DFT results

Formula & Space group & Case & Theory & Remark & Result & experiment \\
\hline
orthorhombic B4Mo2Zr & Immm, no. 71 & - & r2SCAN+D3(BJ)-ATM & - & electronic density of states near the Fermi level (within about 0.2 eV) 0.341 states/eV per atom & - \\
K3WO3F3 & R3 & Ba substituting for K (site 2 of 3), 1 in 12 & DFT-LDA & - & total spin magnetic moment of the cell 0.994 μB; largest local magnetic moment (spin contribution) 0.192 μB & - \\
inverse Heusler Fe2CoSi & F-43m & - & HISS & - & net magnetic moment μ 1.52 μB per atom & saturation moment per atom = 1.248 μB (inverse Heusler Xa (Hg2CuTi type)) \\
tetragonal GeNi2Pt2Ti & P4mm, no. 99 & - & TPSS & doubtful: the average over energy may be far from the value at the Fermi level itself, and can even change the other way & electronic density of states near the Fermi level (within about 0.4 eV) 0.460 states/eV per atom & - \\
Cr3N2 & - & (0001) surface slab, thickness ≈ 7 Å, P substituted for the outermost N & TM & - & WF 5.40 eV & - \\
tetragonal CoGe2Nb & P4/nmm, no. 129 & - & PET-OMat-S (machine-learned potential) & - & cell volume per atom 15.1 A^3/atom & - \\
orthorhombic ordered Hf0.25Zr0.75O2 & C222, no. 21 & - & HSE06 hybrid DFT & - & lattice parameter along the a axis 5.654 angstrom; unit-cell parameter b 10.65 angstrom; c lattice constant 5.654 angstrom & - \\
Zr4N & - & (110) film, about 11 Å thick, with Sn for the outermost Zr & DFT (PBEsol) & - & electronic density of states near the Fermi level (within about 0.2 eV) 0.573 states/eV per atom & - \\
rhombohedral Ga3ZnZr2 & R-3m, no. 166 & neutral Zr vacancy (V(Zr)), 24-atom supercell, elemental reference states & r2SCAN+rVV10 & - & defect formation enthalpy ΔHf 2.39 eV & - \\
rhombohedral Br6Cu2Sn & R-3, no. 148 & 2D form, number of layers: 4 & HISS & - & electron affinity 5.10 eV & - \\
trigonal InSe3Y & P3m1, no. 156 & neutral Se vacancy (V(Se)) (next to 1 In), 35-atom supercell, elemental reference states & DFT-LDA & doubtful: it includes the strain energy of another functional's geometry & defect formation enthalpy ΔHf 2.11 eV & - \\
BaSrCdPBi & Cmc21 & - & PET-OMat-S (machine-learned potential) & - & compression modulus 34 GPa & - \\